Computed values

With rSCAN, we obtain for Rb3SbSeTe3 [#160] a conduction-band effective mass of 0.60 mₑ.
Calculations on CeNi [#221] with LDA yield a ΔEf of -0.14 eV atom⁻¹. In the lab, CeNi (Cmcm) shows a formation enthalpy of -60.6 kJ/mol (powder, high-temperature direct synthesis calorimetry).
Calculations on TaSi5CGe5 [#156] with PET-OMat-S (machine-learned potential) yield a ΔEf of 0.38 eV atom⁻¹.
Calculations on La2Pt5Si2 [#123] with PET-OMat-S (machine-learned potential) yield an isotropic shear modulus μ (Hill approximation) of 26.45 GPa, a Hill Young's modulus EH of 74.10 GPa, a second-order elastic constant C11 of 168.6 GPa, a second-order elastic constant C12 of 75.03 GPa, a second-order elastic constant C13 of 117.5 GPa and a second-order elastic constant C33 of 193.1 GPa.
With PET-MAD-S 1.6 (machine-learned potential), we obtain for Ti2Nb3Ru5 [P4/mmm] a second-order elastic constant C44 of 67.23 GPa, a VRH Poisson's ratio of 0.328, a longitudinal sound velocity vl (polycrystalline) of 5.341 km s⁻¹, a S-wave velocity of the polycrystalline material of 2.705 km s⁻¹ and a Debye temperature from elastic constants of 362.4 K.
Calculations on Ca3Zn [#63] with MACE-MPA-0 (machine-learned potential) yield a mean atomic volume of 33.8 Å³/atom.
With r2SCAN, we obtain for YScTl2Se4 [#1] (remark: doubtful) a conduction-band effective mass of 1.00 mₑ.
Calculations on Y2O3 (yttrium oxide) [#61] (cell parameters taken from In2O3) with DD-RSH-CAM yield a calculated Eg^dir of 7.864 eV. Experimentally, unstrained Y2O3 (cubic, Ia-3) has a band gap of 5.6 eV.
Calculations on Ac2OH4 [#166] with PBEsol yield a softest optical mode frequency at q = 0 (negative if unstable) of 70.81 cm⁻¹, an average high-frequency dielectric constant of 6.044, a zero-frequency electronic refractive index (directional average) of 2.458 and a signed birefringence (nε − nω) of -0.013.
Calculations on Pb4CdTe5 [#12] (pressurized to 1.5 GPa) with PBEsol yield a mean atomic volume of 31.1 Å³/atom.
With PBEsol, we obtain for Fe5CoGa2 [#55] a N(E) within ~0.4 eV of EF of 0.754 states/eV per atom, a spin polarization near EF of -50.32 % and a highest spin moment of any atom of 2.390 μB.
Calculations on Ga8Al4AsPSb10 [#8] with MVS yield a calculated Eg^dir of 0.519 eV.
With r2SCAN, we obtain for LaAlS3 [R-3c] (+3% uniaxial strain along [1-100]) a strain energy of 4.662 meV per atom and a uniaxial stress (+ tensile, − compressive) of 2.473 GPa.
With GFN1-xTB (tight binding), we obtain for Ga4Al3P2As5 [#44] a mean atomic volume of 22.6 Å³/atom.
Calculations on ZrTaSTe3 [P3m1] (+3% biaxial strain in the (0001) plane, other dimensions held) with optB88-vdW yield a calculated band gap of 0.00 eV.
Calculations on SrLaAu4Sn4 [#99] with TM (remark: doubtful: it includes the strain energy of another functional's geometry) yield a ΔEf of -0.61 eV atom⁻¹.